I substituting for Cl (site 1 of 2) in Na2CaGeCl6 (space group R3) (1 in 24) was studied in HSE06, where its calculated widest DOS gap near the Fermi level EF equals 4.700 eV and its calculated ε(lowest unoccupied) − ε(highest occupied) equals 4.700 eV.
A Se_O center in bismuth oxytelluride (space group I4/mmm, No. 139) (1 in 10) was studied in TPSSh, where its calculated widest DOS gap near the Fermi level EF equals 0.500 eV and its calculated ε(lowest unoccupied) − ε(highest occupied) equals 0.500 eV.
Within DD-RSH-CAM, P substituting for O (site 2 of 8) in Hf3ZrO8 (space group Pm) (1 in 16) (remark: doubtful) is found to have a calculated widest DOS gap near the Fermi level EF of 2.095 eV.
Within HSE06, a Ga_Al center in ReO3-type aluminium fluoride (1 in 16) is found to have a calculated widest DOS gap near the Fermi level EF of 9.696 eV and a calculated ε(lowest unoccupied) − ε(highest occupied) of 9.696 eV. As measured, undoped AlF3 (R-3c) has a band gap of 11.0 eV (approximate value).
A neutral Sn-on-Pt antisite (next to 1 Nb, 3 Sc and 4 Sn) in ScNbPt2Sn2 (space group Pmn21) (24-atom cell) was studied in r2SCAN, where its calculated widest DOS gap near the Fermi level EF equals 0.256 eV and its calculated ε(lowest unoccupied) − ε(highest occupied) equals 0.000 eV.
Within r2SCAN, orthorhombic indium monosulfide (space group Pnnm, No. 58) (remark: doubtful: the k-points may have missed a band edge, or a crossing of bands) is found to have a calculated widest DOS gap near the Fermi level EF of 1.483 eV and a calculated ε(lowest unoccupied) − ε(highest occupied) of 1.483 eV. Experiment gives it a band gap of 2.11 eV (orthorhombic, single crystal, 10 K, optical absorption).
Within optPBE-vdW, an As_N center (2-fold site) in PtRb₂C₄N₄ (space group Imma, No. 74) (1 in 16) is found to have a calculated widest DOS gap near the Fermi level EF of 2.344 eV and a calculated ε(lowest unoccupied) − ε(highest occupied) of 2.344 eV.
A neutral V_La center in CuLaCaSSe₂ (space group Cmcm, No. 63) (36-atom cell) was studied in LDA, where its calculated widest DOS gap near the Fermi level EF equals 1.126 eV and its calculated ε(lowest unoccupied) − ε(highest occupied) equals 0.000 eV.
Mg₄CsAs₃ (space group P4/mmm, No. 123) was studied in WC, where its calculated widest DOS gap near the Fermi level EF equals 1.151 eV and its calculated ε(lowest unoccupied) − ε(highest occupied) equals 1.151 eV.
Within DD-r²SCANH, a Sb_P center (site 3 of 4) in ordered InP₀.₅As₀.₅ (space group P3m1, No. 156) (1 in 12) is found to have a calculated widest DOS gap near the Fermi level EF of 0.856 eV and a calculated ε(lowest unoccupied) − ε(highest occupied) of 0.856 eV.
Within DSH, SiSSe (space group Cmmm, No. 65) is found to have a calculated widest DOS gap near the Fermi level EF of 3.775 eV and a calculated ε(lowest unoccupied) − ε(highest occupied) of 3.775 eV.
A Ba_Ca center in calcium thioaluminate (space group I422, No. 97) (1 in 4) was studied in GW (G0W0@r²SCAN), where its calculated widest DOS gap near the Fermi level EF equals 5.370 eV and its calculated ε(lowest unoccupied) − ε(highest occupied) equals 5.370 eV. Experiment gives CaAl2S4 (Fddd) an optical gap of 4.83 eV (at 13 K, by optical absorption, on a single crystal).
beta-Ge3N4 (space group P63/m) was studied in revPBE0, where its calculated widest DOS gap near the Fermi level EF equals 4.512 eV and its calculated ε(lowest unoccupied) − ε(highest occupied) equals 4.512 eV.
Within PBE0-1/3, w-boron nitride is found to have a calculated widest DOS gap near the Fermi level EF of 7.994 eV and a calculated ε(lowest unoccupied) − ε(highest occupied) of 7.994 eV. As measured, BN (h-BN, P63/mmc) has a band gap of 5.9 eV (approximate).
Within HSE06, a neutral Sc_In center (site 3 of 3) in AlIn₃Sc₂N₆ (space group Pmm2, No. 25) (48-atom cell) is found to have a calculated widest DOS gap near the Fermi level EF of 2.202 eV and a calculated ε(lowest unoccupied) − ε(highest occupied) of 2.202 eV.
An In_Al center in AlGa₃NP₃ (space group Pmm2, No. 25) (1 in 4) was studied in DD-RSH-CAM, where its calculated widest DOS gap near the Fermi level EF equals 1.498 eV and its calculated ε(lowest unoccupied) − ε(highest occupied) equals 1.498 eV.
Sn substituting for In (site 1 of 2) in InGaP2 (space group Cm) (25% Sn) was studied in PBEsol, where its calculated widest DOS gap near the Fermi level EF equals 0.503 eV and its calculated ε(lowest unoccupied) − ε(highest occupied) equals 0.000 eV. When undoped InGaP2 (alloy, F-43m) is measured, the band gap is 1.9 eV (295 K).
A Lu_Y center (next to 6 N and 2 O) in TaYN₂O (space group Pmc2₁, No. 26) (1 in 8) was studied in r²SCAN+rVV10, where its calculated widest DOS gap near the Fermi level EF equals 1.839 eV and its calculated ε(lowest unoccupied) − ε(highest occupied) equals 1.839 eV. Experimentally, undoped TaYN2O (alloy, Pnma) has a band gap of 2.1 eV (diffuse reflectance).
Sn substituting for Pb in SbPbF7 (space group P-1) (1 in 4) was studied in DD-r²SCANH, where its calculated widest DOS gap near the Fermi level EF equals 6.343 eV and its calculated ε(lowest unoccupied) − ε(highest occupied) equals 6.343 eV.
A Ga_Cd center (site 2 of 2) in ZnHgCdTe₃ (space group P3m1, No. 156) (1 in 8) was studied in HSE06, where its calculated widest DOS gap near the Fermi level EF equals 0.550 eV and its calculated ε(lowest unoccupied) − ε(highest occupied) equals 0.000 eV.
Au substituting for Si in akimotoite (MgSiO3) (space group R-3) (25% Au) was studied in DD-r²SCANH (remark: doubtful), where its calculated widest DOS gap near the Fermi level EF equals 3.925 eV. Experimentally, undoped MgSiO3 (enstatite, Pbca) has a band gap of 8.8 eV (300 K, normal-incidence specular reflectance).
A B_Si center (site 1 of 6) in PtSi₃P₂ (space group P1, No. 1) (8.33% B) was studied in r2SCAN, where its calculated widest DOS gap near the Fermi level EF equals 0.615 eV and its calculated ε(lowest unoccupied) − ε(highest occupied) equals 0.000 eV.
Within HSE06+D3(BJ), a Ga_Hg center in Hg₂CdS₃ (space group C2, No. 5) (1 in 8) is found to have a calculated widest DOS gap near the Fermi level EF of 1.272 eV and a calculated ε(lowest unoccupied) − ε(highest occupied) of 0.000 eV.
Within HSEsol, Cd₅Mg₂STe₆ (space group Cm, No. 8) is found to have a calculated widest DOS gap near the Fermi level EF of 1.700 eV and a calculated ε(lowest unoccupied) − ε(highest occupied) of 1.700 eV.
Within HSE06, a Sc_Lu center in lutetium pyrosilicate (space group C2/m, No. 12) (16.7% Sc) is found to have a calculated widest DOS gap near the Fermi level EF of 6.577 eV and a calculated ε(lowest unoccupied) − ε(highest occupied) of 6.577 eV. Measurements on undoped Lu2Si2O7 (C2/m) find an optical gap of 7.15 eV (10 K, exciton peak in synchrotron VUV luminescence excitation).
Within HSE06, a Cl_Te center in zinc telluride (6.25% Cl) is found to have a calculated widest DOS gap near the Fermi level EF of 1.878 eV and a calculated ε(lowest unoccupied) − ε(highest occupied) of 0.000 eV. When undoped ZnTe (cubic, F-43m) is measured, the band gap is 2.2 eV (298 K).
An As_Si center in andalusite (Al₂SiO₅) (1 in 4) was studied in TPSSh, where its calculated widest DOS gap near the Fermi level EF equals 2.057 eV, its calculated ε(lowest unoccupied) − ε(highest occupied) equals 1.503 eV, its total spin magnetic moment of the cell equals 1 Bohr magnetons and its largest atomic spin magnetic moment equals 0.231 Bohr magnetons. In experiments on undoped Al2SiO5 (andalusite, Pnnm), the band gap is 9.2 eV (300 K, normal-incidence specular reflectance).
Within PBEsol, a Zn_Cu center in ordered Rb₀.₅K₁.₅CuAs (space group Pm, No. 6) (1 in 8) is found to have a calculated widest DOS gap near the Fermi level EF of 0.720 eV and a calculated ε(lowest unoccupied) − ε(highest occupied) of 0.000 eV.
Ga₂ZnGeO₆ (space group P3̄m1, No. 164) was studied in PBE0, where its calculated widest DOS gap near the Fermi level EF equals 2.060 eV and its calculated ε(lowest unoccupied) − ε(highest occupied) equals 2.060 eV.
A sheet of VSe2 was studied in HISS, where its calculated widest DOS gap near the Fermi level EF equals 1.498 eV, its calculated ε(lowest unoccupied) − ε(highest occupied) equals 1.498 eV and its largest atomic spin magnetic moment equals 1.313 Bohr magnetons.
Within HSE06, Ga₂B₅N₆As (space group Cm, No. 8) is found to have a calculated widest DOS gap near the Fermi level EF of 1.156 eV and a calculated ε(lowest unoccupied) − ε(highest occupied) of 1.156 eV.
A neutral V_Al center (site 2 of 6) in Al₃PSb₂ (space group P3m1, No. 156) (36-atom cell) was studied in HSE06, where its calculated widest DOS gap near the Fermi level EF equals 0.723 eV and its calculated ε(lowest unoccupied) − ε(highest occupied) equals 0.000 eV.